Calculated properties

With r2SCAN, we obtain for ordered LiMg0.75Hg0.25 (Im-3m) a theoretical bandgap of 0.00 eV.

With HSE06@PBE, we obtain for a free-standing 2D crystal of ordered In0.5Ga0.5Se (P6_3mc) (2 layers) a theoretical bandgap of 1.68 eV.

Calculations on the (100) surface plane of WGe2 (I4/mmm) (5.0 Å film) with PBEsol yield a theoretical bandgap of 0.00 eV.

Measurements on SnSSe (alloy, P-3m1) find a band gap of 1.59 eV (nanostructure, diffuse reflectance). With PBE0@PBE, we obtain for a free-standing 2D crystal of SnSSe (P3m1) (1 layer) a theoretical bandgap of 2.31 eV.

In the lab, bulk PdSeS (PdS2 type) shows a band gap of 0.65 eV. With PBE, we obtain for the (100) surface plane of PdSeS (Pca2_1) (11.7 Å film) a theoretical bandgap of 0.51 eV.

In the lab, SiC (F-43m) shows a band gap of 2.3 eV. With WC, we obtain for zinc-blende SiC a theoretical bandgap of 1.27 eV.

With GW (G0W0 from PBEsol), we obtain for InGaPAs (Pmm2) a theoretical bandgap of 0.83 eV.

With r2SCAN, we obtain for PtNiZn2 (Pmmm) a theoretical bandgap of 0.00 eV.

With HSE06@PBE, we obtain for GeSiN2O (P2_1) a theoretical bandgap of 5.36 eV.

Calculations on HfTi3O8 (Immm) with rSCAN yield a theoretical bandgap of 2.36 eV.

Experimentally, bulk ZrO2 (P21/c) has a band gap of 5.3 eV. Calculations on the (001) surface plane of baddeleyite (ZrO2) (5.3 Å film) with HSE06@PBE yield a theoretical bandgap of 5.82 eV.

Calculations on the (010) surface of In4P3As (Cm) (8.4 Å film) with HSE06@PBE yield a theoretical bandgap of 1.96 eV.

Calculations on the (010) surface plane of Si3CSn2 (Imm2) (11.8 Å film) with r2SCAN yield a theoretical bandgap of 0.00 eV.

Measurements on bulk GaAs0.2Sb0.8 (alloy, F-43m) find a band gap of 0.68 eV (polycrystal, 300 K, optical). With revPBE, we obtain for the (100) surface plane of ordered GaAs0.2Sb0.8 (I-4m2) (6.5 Å film) a theoretical bandgap of 0.17 eV.

With rev-vdW-DF2, we obtain for a (11-20) film of ThHg2 (about 7 Å thick) a theoretical bandgap of 0.00 eV.

With PBE0@PBE, we obtain for LiAg3Br4 (C2/m) a theoretical bandgap of 3.25 eV.

In experiments on bulk HfSiO4 (amorphous), the band gap is 6.0 eV. With PBEsol, we obtain for the (010) surface plane of HfSiO4 (Cmmm) (16.4 Å film) a theoretical bandgap of 1.51 eV.

Calculations on the (11-20) surface plane of InAlPAs (R3m) (6.1 Å film) with HSE06@PBE yield a theoretical bandgap of 1.03 eV.

With r²SCAN+rVV10, we obtain for the (11-20) surface plane of Ni3Cu3Al2 (R-3m) (6.1 Å film) a theoretical bandgap of 0.00 eV.

In the lab, WS2 (R3m) shows an optical gap of 2.0 eV (nanostructure, 1 layer, 295 K, photoluminescence). Calculations on a sheet of 3R-WS2 (R3m) (1 layer) with PBE yield a theoretical bandgap of 1.93 eV.

Experimentally, SrCu2O2 (I41/amd) has a band gap of 3.3 eV (298 K). With WC, we obtain for SrCu2O2 (I41/amd) a theoretical bandgap of 1.77 eV.

As measured, CsPbBrCl2 (alloy, Pnma) has a band gap of 2.88 eV. Calculations on CsPbBrCl2 perovskite (P4/mmm) with HSE06@PBE yield a theoretical bandgap of 2.17 eV.

In the lab, GaSe (R3m) shows a band gap of 3.5 eV (film, doped, 1 layer, 77 K, Scanning tunnelling spectroscopy). With r²SCAN+D4, we obtain for a free-standing 2D crystal of gamma-GaSe (3 layers) a theoretical bandgap of 1.83 eV.

In the lab, bulk PbSe0.5Te0.5 (alloy, Fm-3m) shows a band gap of 0.3 eV (300 K, optical gap). Calculations on the (11-20) surface plane of ordered PbSe0.5Te0.5 (R-3m) (4.4 Å film) with HSE03 yield a theoretical bandgap of 1.67 eV.

Measurements on bulk MgSiAs2 (I-42d) find a band gap of 1.83 eV. Calculations on the (110) surface plane of chalcopyrite MgSiAs2 (I-42d) (8.4 Å film) with PBEsol+D3(BJ) yield a theoretical bandgap of 0.86 eV.

Calculations on the (0001) surface plane of 4H-Ge (6.7 Å film, hydrogen-capped) with MS2 yield a theoretical bandgap of 0.92 eV.

Measurements on Mg0.5Zn0.5O (alloy) find a band gap of 4.5 eV (film, metastable solid solution). With HSE06+D3(BJ), we obtain for ordered Mg0.5Zn0.5O (P3m1) a theoretical bandgap of 3.53 eV.

Calculations on a thin (311)-oriented layer of Au (about 9 Å thick) with r2SCAN yield a theoretical bandgap of 0.00 eV.

With HSE06@PBE, we obtain for a thin (11-20)-oriented layer of KYF4 (about 8 Å thick (on the ordered crystal's own axes), with Na for the outermost K) a theoretical bandgap of 8.53 eV.

With LDA, we obtain for the (11-20) surface plane of GaAlPSb (R3m) (4.1 Å film) a theoretical bandgap of 1.66 eV.

With HSE06@PBE, we obtain for InAl2GaO6 (R3) a theoretical bandgap of 4.76 eV.

Measurements on bulk ZnO (wurtzite, P63mc) find a band gap of 3.2 eV. Calculations on the (001) surface plane of rock-salt ZnO (Fm-3m) (10.7 Å film) with PBEsol yield a theoretical bandgap of 0.74 eV.